First-principles data

Crystal & Space group & Case & Theory & Remark & Calculated band gap [eV] & measured \\
\hline
Ca-Mg-Pd-Ga compound Ca2MgPd4Ga3 & P-4m2 & - & HSE12+SOC & - & 0.00 & - \\
chromium palladium boride (Cr2PdB2) & Immm & - & LDA & not the ground state; doubtful & 0.00 & - \\
Ta-W-Ir compound TaWIr6 & P-6m2 & +2% (0001) biaxial strain & BEEF-vdW & - & 0.00 & - \\
C4Cl4S3 & P-1 & +1.5% equibiaxial strain in (001), other strain components zero & HSE06+D3 & - & 3.25 & - \\
B2 nickel oxide & - & - & rSCAN & not the ground state & 0.00 & NiO (rocksalt (cubic), Fm-3m): band gap = 4.3 eV \\
cadmium chloride (CdCl3) & C2 & - & HSE06 & - & 4.14 & - \\
lanthanum cobalt platinum carbide (La2CoPtC) & P4/mmm & - & HSE06 & - & 0.00 & - \\
Ca2HfNb3Ir4 & C222 & - & MGGAC & - & 0.00 & - \\